Calculated properties

We ran PBE+U on Cs₂RbCoF₅ (space group P4/mbm) and found that its formation energy per atom is -2.67 eV atom⁻¹.
When Ru₃PtTiSi₅ (space group P4mm) is calculated with DFT (r2SCAN), the formation energy per atom is -0.52 eV atom⁻¹.
When BaSnZrTiO₆ (space group F-43m) is calculated with DFT (PBEsol), the formation energy per atom is -2.81 eV atom⁻¹.
When zinc-blende CdS (space group F-43m) is calculated with DFT (r2SCAN) (remark: doubtful: it includes the strain energy of another functional's geometry), the formation energy per atom is -0.82 eV atom⁻¹. Experimentally, it has a formation enthalpy of -147.6 kJ/mol (powder, 298 K, oxide melt drop solution calorimetry).
When GaAlNP (space group P3m1) is calculated with DFT (PBE), the formation energy per atom is -0.42 eV atom⁻¹.
We ran DFT (LDA) on δ-Pd2Al3 (space group P-3m1) (remark: doubtful: it includes the strain energy of another functional's geometry) and found that its formation energy per atom is -0.81 eV atom⁻¹.
When WTaIrPt (space group Pmm2) is calculated with DFT (r2SCAN), the formation energy per atom is -0.43 eV atom⁻¹.
We ran DFT (PBEsol) on HfSi2 (space group P6/mmm) and found that its formation energy per atom is -0.24 eV atom⁻¹.
We ran SCAN on KBaFe₄As₄ (space group C2/m) (remark: doubtful: it includes the strain energy of another functional's geometry) and found that its formation energy per atom is -0.38 eV atom⁻¹.
When CaBe2Ge2-type SrPt₂As₂ is calculated with optB88-vdW, the formation energy per atom is -0.76 eV atom⁻¹.
We ran r2SCAN+rVV10 on ZrSi4Ge5 (space group I-4m2) (remark: doubtful: it includes the strain energy of another functional's geometry) and found that its formation energy per atom is 0.14 eV atom⁻¹.
We ran LAK on ordered Cd₀.₂₅Mg₀.₇₅O (space group P-4m2) and found that its formation energy per atom is -2.50 eV atom⁻¹.
We ran SevenNet-0 (machine-learned potential) on GeO2 (space group C2221) and found that its formation energy per atom is -1.64 eV atom⁻¹. In the lab, GeO2 (hexagonal, α-quartz type, P3121) shows a formation enthalpy of -132.3 kcal/mol, or -1.912 eV/atom (298 K).
We ran PET-OMAD-S (machine-learned potential) on Cd₃SSeTe (space group Imm2) and found that its formation energy per atom is -0.50 eV atom⁻¹.
We ran PET-OMAD-S (machine-learned potential) on Sr₂Zn₄TlIn (space group R-3m) and found that its formation energy per atom is -0.17 eV atom⁻¹.
When YAlO₃ (space group R-3c) is calculated with DFT (PBE) (remark: doubtful: it includes the strain energy of another functional's geometry), the formation energy per atom is -3.26 eV atom⁻¹. As measured, YAlO3 (perovskite, Pnma) has a formation enthalpy of -1813.4 kJ/mol, or -3.7589 eV/atom (298 K).